Simulation summary

Q: What does DFT-PBEsol give for a neutral Si vacancy (site 1 of 8) in TiPtSi2 in Pm (32-atom cell, from the pure elements)?
A: The E_form is 2.1 eV.

Task: estimate the DFT-PBEsol result for Ru2Rh(001) in Cmcm (thickness t = 10.7 Å).
Answer: work function Φ 5.2 eV

Q: What does DFT (LDA) give for Hf2N2O(001) in C2/c (thickness t = 9.6 Å)?
A: The E_vac − E_VBM is 3.0 eV.

Task: estimate the PW91 result for a (111) film of AuCu3 (about 11 Å thick, with Ag for the outermost Cu) (remark: doubtful).
Answer: N(E) within ~0.2 eV of E_F 0.365 states/eV per atom

Task: estimate the DFT (LDA) result for a 2D form of Sb2Te3 (antimony telluride) in R-3m (1-layer slab).
Answer: E_vac − E_VBM 5.1 eV

When (In0.25Ga0.75)2O3 (alloy) is measured, the band gap is 4.55 eV (PLD film).
Q: What does HSE06@PBE give for InGa3O6 in Cm?
A: The calculated largest spacing between adjacent energy levels near the Fermi level is 3.651 eV and the calculated E_gap (HOMO-LUMO) is 3.651 eV.

Task: estimate the DFT (LDA) result for Co2NiCu3 in P-3m1.
Answer: N(E) within ~0.4 eV of E_F 0.923 states/eV per atom, spin polarization near the Fermi level -56.40 % and largest local magnetic moment (spin contribution) 1.573 μ_B

Task: estimate the optB88-vdW result for NbMoS4 in P-6m2.
Answer: calculated E_g 0.0 eV

Task: estimate the DFT-PBE result for CsCl-type TiRu(110) (thickness t = 6.5 Å).
Answer: N(E) within ~0.2 eV of E_F 0.769 states/eV per atom

Task: estimate the SCAN result for Sb2ScFeO6 in R3m (remark: not the ground state; doubtful: it includes the strain energy of another functional's geometry).
Answer: formation energy per atom -2.0 eV/atom

Task: estimate the MACE-MPA-0 (machine-learned potential) result for ZrWC2 in P-6m2.
Answer: compression modulus 301 GPa

Q: What does DFT-PBE give for the (11-20) surface of CoCu in P-6m2 (6.2 Å film)?
A: The N(E) within ~0.2 eV of E_F is 1.079 states/eV per atom, the spin polarization near the Fermi level is -71.85 % and the largest local magnetic moment (spin contribution) is 1.893 μ_B.

Q: What does DFT-PBEsol give for CuAu-type NiPt(110) (thickness t = 9.5 Å)?
A: The N(E) within ~0.2 eV of E_F is 1.547 states/eV per atom, the spin polarization near the Fermi level is -55.49 % and the largest local magnetic moment (spin contribution) is 0.849 μ_B.

Task: estimate the PBEsol+D3(BJ) result for antifluorite magnesium germanide(111) (thickness t = 3.7 Å).
Answer: E_vac − E_VBM 3.0 eV

Task: estimate the DFT-PBEsol result for TiGeO4 in P63mc.
Answer: direction-averaged optical dielectric constant 2.642

Q: What does DFT-PBE give for the (010) surface of WPtNi in Imm2 (9.4 Å film)?
A: The N(E) within ~0.2 eV of E_F is 0.920 states/eV per atom.

Task: estimate the DFT-PBE result for V_Co⁰ (11-fold site) in Ag3Co3Sn2 in R-3m (32-atom simulation cell).
Answer: N(E) within ~0.4 eV of E_F 0.800 states/eV per atom, spin polarization near the Fermi level -53.76 %, M_tot per cell 12.17 μ_B and largest local magnetic moment (spin contribution) 1.690 μ_B

Q: What does PET-OMAD-S (machine-learned potential) give for a neutral Cd-on-As antisite (8-fold site) in RbCd4As3 in R-3m (32-atom cell, from the pure elements)?
A: The E_form is 0.9 eV.

Task: estimate the DFT-PBE result for ScInO3 in R3c.
Answer: m_h* (harmonic average over directions) 1.805 mₑ, arithmetic mean of the Voigt and Reuss shear moduli 67.74 GPa, Young's modulus E in the Hill approximation 178.2 GPa, ω_max(Γ) of the simulation cell 606.1 1/cm, E_mix (ref. In2O3 and Sc2O3, both R-3c) 20.47 meV per atom and ν_H 0.316

Task: estimate the DFT (r2SCAN) result for a (0001) thin film of HfSn2 (film thickness ~13 Å).
Answer: work function Φ 4.0 eV

In experiments on bulk TiTe2 (P-3m1), the band gap is 0 eV (metallic, no gap).
Q: What does DFT (LDA) give for a 2D form of CdI2-type titanium ditelluride (5 layers thick)?
A: The calculated E_g is 0.0 eV.

Task: estimate the PBE+D3(BJ) result for a sheet of TaSe2 in P63/mmc (1 layer).
Answer: cleavage energy E_cl 0.6 J m-2

Task: estimate the rVV10 result for Pb_Bi (site 7 of 8) in Bi4S3Se3 in Pm (1 out of 16).
Answer: substitutional energy 0.5 eV

Q: What does DFT (r2SCAN) give for MgCdS2 in P3m1?
A: The a-axis length is 4.093 angstrom and the cell parameter along the c axis is 6.627 angstrom.

Experiment gives Ir (phase not stated) a work function of 5.4 eV (Richardson work function, thermionic emission).
Task: estimate the DFT (r2SCAN) result for the (0001) surface of hcp Ir in P63/mmc (15.6 Å film).
Answer: work function Φ 5.6 eV

Experiment gives bulk BN (cubic, F-43m) a band gap of 6.4 eV.
Q: What does DFT (LDA) give for the (110) surface of BN in F-43m (9.0 Å film)?
A: The calculated E_g is 2.2 eV.

Q: What does rev-vdW-DF2 give for Cl_O (next to 1 Ti) in tetragonal perovskite lead titanate (1 out of 18) (remark: doubtful: the moment doesn't fit the electron count, so bands are partly filled on this k-mesh)?
A: The calculated largest spacing between adjacent energy levels near the Fermi level is 1.772 eV and the calculated E_gap (HOMO-LUMO) is 0.000 eV.

Q: What does DFT (r2SCAN) give for AlB2P2As(11-20) in P3m1 (thickness t = 8.3 Å) (remark: doubtful: it includes the strain energy of another functional's geometry)?
A: The surface energy per unit area is 0.6 J m-2.

Q: What does DFT-PBEsol give for Hf2Zr2CN3 in R3m?
A: The a-axis length is 3.223 angstrom, the cell parameter along the c axis is 31.57 angstrom, the mass per unit volume is 10.41 g/cc, the average nearest-neighbor distance is 2.260 angstrom and the min. internuclear distance is 2.237 angstrom.

Q: What does DFT (r2SCAN) give for Ti_Ca (15-fold site) in Ca2AuN in Cmcm (dopant: Ti, 12.5%)?
A: The calculated largest spacing between adjacent energy levels near the Fermi level is 0.278 eV and the calculated E_gap (HOMO-LUMO) is 0.000 eV.

Q: What does LAK give for MgZn2O3(010) in Imm2 (thickness t = 19.4 Å)?
A: The EA is 4.2 eV.

Task: estimate the rev-vdW-DF2 result for Pb2TeS(110) in P4/mmm (thickness t = 12.6 Å).
Answer: E_vac − E_VBM 4.6 eV